DFT results

La2Rh4CoBi3 in P-4m2 by r²SCAN -> density of states within about 0.2 eV of the Fermi level 0.605 states/eV per atom, shear modulus (Hill average) 26.75 GPa, Young's modulus (Hill average) 74.29 GPa, elastic constant C11 153.2 GPa, elastic constant C12 64.55 GPa, elastic constant C13 107.3 GPa
HgPd$_6$Pt in #123 by r²SCAN -> density of states within about 0.2 eV of the Fermi level 1.548 states/eV per atom
Hf2TiRu in P4/mmm, -0.75% biaxial strain in the (001) plane by TPSS -> density of states within about 0.2 eV of the Fermi level 1.239 states/eV per atom, mean Fermi velocity 2.989 10⁵ m/s, energy relative to the unstrained cell 1.716 meV/atom, mean in-plane stress, positive in tension -1.704 GPa
DyAuPd4 in F-43m by HISS (remark: doubtful: the cell isn't fully relaxed) -> density of states within about 0.2 eV of the Fermi level 1.292 states/eV per atom, spin polarisation near the Fermi level -82.23 %, largest spin moment on one atom 5.029 μB
cesium potassium titanium fluoride Cs2KTiF6 in Fm-3m, cubic by GGA-PBEsol -> density of states within about 0.2 eV of the Fermi level 0.819 states/eV per atom, spin polarisation near the Fermi level 100 %, largest spin moment on one atom 0.801 μB
Mg$_7$Sn in #187 by GGA-PBEsol (remark: doubtful) -> density of states within about 0.2 eV of the Fermi level 0.453 states/eV per atom
Br$_6$Rb$_2$U in #225 by GGA-PBEsol (remark: doubtful) -> density of states within about 0.2 eV of the Fermi level 1.116 states/eV per atom, spin polarisation near the Fermi level 100 %
Ga$_3$InN$_3$Sb in #8, under biaxial strain of +2.4% in the (001) plane by r²SCAN (remark: doubtful) -> density of states within about 0.2 eV of the Fermi level 0.143 states/eV per atom, energy relative to the unstrained cell 5.099 meV/atom
TiW2Al6 in C222, at 3 GPa by GGA-PBEsol -> density of states within about 0.2 eV of the Fermi level 0.783 states/eV per atom
FeAgO4 in I-4 by r²SCAN+rVV10 -> density of states within about 0.2 eV of the Fermi level 0.351 states/eV per atom, spin polarisation near the Fermi level 62.20 %, largest spin moment on one atom 1.099 μB
Ca-Ce-Pd compound Ca3CePd4 in P4/mmm, tetragonal by GGA-PBEsol -> density of states within about 0.2 eV of the Fermi level 1.120 states/eV per atom, spin polarisation near the Fermi level 48.29 %, largest spin moment on one atom 0.527 μB
Bi$_8$CdZn in #2 by GGA-PBEsol (remark: doubtful) -> density of states within about 0.2 eV of the Fermi level 0.361 states/eV per atom
CdTeSe2 in C2/m by optB88-vdW -> density of states within about 0.2 eV of the Fermi level 0.186 states/eV per atom, shear modulus (Hill average) 19.05 GPa, Young's modulus (Hill average) 50.16 GPa, Poisson's ratio (Hill average) 0.316, longitudinal speed of sound in a polycrystal 3.450 km/s, transverse speed of sound in a polycrystal 1.788 km/s
Se$_4$TiZr in #10, under biaxial strain of -3% in the (001) plane by HSE06+D3(BJ) -> density of states within about 0.2 eV of the Fermi level 0.091 states/eV per atom, energy relative to the unstrained cell 14.15 meV/atom, mean in-plane stress, positive in tension -3.608 GPa
La2CuAu3In4 in P-4m2 by LDA (remark: doubtful) -> density of states within about 0.2 eV of the Fermi level 0.615 states/eV per atom
TiNbMoCo in Imm2 by HSE (remark: doubtful: the cells may be in different spin or electronic states, so their differences needn't come from the stated change) -> density of states within about 0.2 eV of the Fermi level 0.702 states/eV per atom
Cu$_4$Ti$_3$ in #139, under biaxial strain of -2.4% in the (001) plane by LDA -> density of states within about 0.2 eV of the Fermi level 0.631 states/eV per atom, spin polarisation near the Fermi level -0.95 %, largest spin moment on one atom 0.083 μB [experiment: unstrained Cu4Ti3 (I4/mmm): ordered moment = 0.17 μB (single crystal, for Ti, 5 K, single-crystal neutron diffraction)]
KMoOsO6 in P312 by LDA -> density of states within about 0.2 eV of the Fermi level 0.617 states/eV per atom, spin polarisation near the Fermi level 10.80 %, largest spin moment on one atom 0.721 μB
CaFe$_4$Ge$_4$La in #123 by GGA-PBEsol -> density of states within about 0.2 eV of the Fermi level 0.945 states/eV per atom, spin polarisation near the Fermi level -45.55 %, shear modulus (Hill average) 52.00 GPa, Young's modulus (Hill average) 135.3 GPa, elastic constant C11 199.2 GPa, elastic constant C12 63.27 GPa
Mo2IrO6 in P-3m1, at 2.5 GPa by r²SCAN (remark: not the ground state) -> density of states within about 0.2 eV of the Fermi level 0.160 states/eV per atom, spin polarisation near the Fermi level -11.66 %, largest spin moment on one atom 1.403 μB
Mo$_3$Nb in #11 by LDA -> density of states within about 0.2 eV of the Fermi level 0.765 states/eV per atom
TiCu2Al in P63/mmc by r²SCAN -> density of states within about 0.2 eV of the Fermi level 0.401 states/eV per atom
In$_3$Te$_4$ in #166, uniaxial strain ε = -0.8% along [1-100] by r²SCAN+D3(BJ) -> density of states within about 0.2 eV of the Fermi level 0.192 states/eV per atom, energy relative to the unstrained cell 0.376 meV/atom, uniaxial stress, positive in tension -0.505 GPa
W2Co3Al3 in P4mm by AM05 -> density of states within about 0.2 eV of the Fermi level 0.816 states/eV per atom